Hf2IrAgSn2 (R3m), +1.6% uniaxial strain along [1-100], other dimensions held | LDA (remark: doubtful) | CBM effective mass 0.43 mₑ
boron nitride (F-43m), at 4.5 GPa | GFN1-xTB (tight binding) | volume 5.8 A^3/atom; vs measured: BN (F-43m) at ambient pressure: volume = 5.91 Å³/atom (diffraction)